{"formula": "GdHO2", "sg": "P21/m", "xc": "DFT-HSE06", "maximum local spin moment [μ_B]": 6.868}
{"formula": "Na4Au2I5Cl", "sg": "C2/m", "xc": "DFT-PBEsol", "harmonic mean of the directional hole effective masses [mₑ]": 0.604}
{"formula": "NbFe2Co8", "sg": "C2/m", "case": "under +5.4% shear between [010] and [100]", "xc": "DFT-r2SCAN", "net spin moment [μB/atom]": 1.56}
{"formula": "MgTaPt2", "sg": "Fm-3m", "xc": "DFT-HSE06", "E_f [eV atom⁻¹]": -0.72}
{"formula": "C4OS5", "sg": "Pc", "case": "under 4 GPa pressure", "xc": "HSE12s", "calculated band gap [eV]": 1.97}
{"formula": "TiNbAs", "sg": "P4/nmm", "xc": "PET-OMat-S (machine-learned potential)", "remark": "without LO-TO splitting", "highest Γ-point phonon frequency [cm⁻¹]": 262}
{"formula": "BaGa2Se4", "sg": "Cccm", "xc": "DD-r²SCANH", "calculated band gap [eV]": 3.24}
{"formula": "ScF3", "sg": "Pm-3m", "case": "-3% uniaxial strain along [110], other dimensions held", "xc": "DFT-PBEsol", "lowest zone-center optical phonon frequency (negative if imaginary) [cm⁻¹]": 98.75, "ε_∞ (isotropic average)": 2.263, "static refractive index n(0) averaged over directions": 1.504, "lab value": "unstrained ScF3 (Pm-3m): refractive index 1.401 (at 589 nm)"}
{"formula": "CN", "sg": "Pnnm", "case": "at 4 GPa", "xc": "DFT-HSE06", "calculated smallest direct gap [eV]": 6.181, "harmonic mean of the directional hole effective masses [mₑ]": 0.610}
{"formula": "ZrCoSi", "sg": "Pnma", "case": "under biaxial strain of -1.5% in the (100) plane", "xc": "DFT-PBEsol", "cell volume per atom [Å^3/atom]": 14.1}
{"formula": "Ba2Ru2O7", "sg": "Fd-3m", "xc": "DFT-PBEsol", "DOS within ~0.4 eV of E_F [states/eV per atom]": 0.833}
{"formula": "Ti3NbN", "sg": "Pm-3m", "xc": "PET-OMat-S (machine-learned potential)", "cell volume per atom [Å^3/atom]": 14.7}
{"formula": "Zr5S8", "sg": "R-3m", "xc": "vdW-DF3-opt2", "calculated band gap [eV]": 0.00}
{"formula": "UFeS3", "sg": "Cmcm", "case": "+2.4% [001] uniaxial strain", "xc": "PBEsol+SOC", "net spin moment [μB/atom]": 0.35}
{"formula": "V6Cr5Zn", "sg": "Immm", "xc": "DFT-PBEsol", "E_f [eV atom⁻¹]": -0.04}
{"formula": "MgBi2O4", "sg": "C2/m", "case": "under 6 GPa pressure", "xc": "DFT-r2SCAN", "harmonic mean of the directional hole effective masses [mₑ]": 0.860}
{"formula": "Ni6AgAuZn4", "sg": "I4/mmm", "xc": "DFT-HSE06", "calculated band gap [eV]": 0.00}
{"formula": "beta-ZrSi", "sg": "Cmcm", "xc": "r²SCAN-L", "DOS within ~0.2 eV of E_F [states/eV per atom]": 0.271, "mean Fermi speed [10⁵ m/s]": 4.762}
{"formula": "NaCl-type molybdenum mononitride", "xc": "DFT-r2SCAN", "calculated band gap [eV]": 0.00, "lab value": "band gap 0 eV (B1, a metal, no gap)"}
{"formula": "Sc4Rh8Zn2AlGa", "sg": "I4/mmm", "xc": "DFT-PBEsol", "cell volume per atom [Å^3/atom]": 14.6}
{"formula": "MgIn2Te4", "sg": "I422", "case": "at 4 GPa", "xc": "PBEsol+D3", "calculated band gap [eV]": 0.00}
{"formula": "ReSTe", "sg": "F-43m", "xc": "DFT-PBEsol", "cell volume per atom [Å^3/atom]": 21.0, "lab value": "volume 21.19 Å³/atom (diffraction)"}
{"formula": "CrMn2Pd", "sg": "Fm-3m", "xc": "PBEsol+DMFT", "maximum PM-phase persistent d-shell moment [μ_B]": 3.512, "max. instantaneous d moment [μ_B]": 3.674}
{"formula": "CsLiCdSe2", "sg": "C2", "xc": "DFT-PBEsol", "remark": "doubtful: it relaxed to a cell whose proportions differ from the given one's by over 8%", "cell volume per atom [Å^3/atom]": 27.6}
{"formula": "W3Se5Te", "sg": "Cm", "xc": "rev-vdW-DF2", "calculated band gap [eV]": 0.95}
{"formula": "zirconium(IV) oxide", "sg": "P3121", "case": "lattice fixed to that of TiO2", "xc": "GLLB-SC", "effective mass of electrons [mₑ]": 0.63}
{"formula": "87R-carborundum", "case": "+0.75% [1-100] uniaxial strain", "xc": "DFT-HSE06", "average transverse strain [%]": -0.108}
{"formula": "BiGa3N4", "sg": "Pmm2", "xc": "B3LYP", "remark": "doubtful", "calculated smallest direct gap [eV]": 1.198}
{"formula": "monoclinic tetrathiafulvalene (C6H4S4)", "case": "under biaxial strain of +1% in the (001) plane", "xc": "HSE06+D3(BJ)", "cell volume per atom [Å^3/atom]": 13.6, "lab value": "unstrained C6H4S4 (P21/c): volume 13.85 Å³/atom (98 K, diffraction)"}
{"formula": "CsDyO2", "sg": "R-3m", "xc": "SevenNet-0 (machine-learned potential)", "lowest zone-center optical phonon frequency (negative if imaginary) [cm⁻¹]": 48.28}
{"formula": "Ba3SrMn2O6", "sg": "C2", "xc": "DFT-PBEsol", "cell volume per atom [Å^3/atom]": 16.1}
{"formula": "Rb2SbSeCl5", "sg": "I4mm", "case": "under +3.38% shear between [110] and [001]", "xc": "DFT-r2SCAN", "E(ε) − E(0) [meV/atom]": 0.936, "shear stress component [GPa]": 0.293}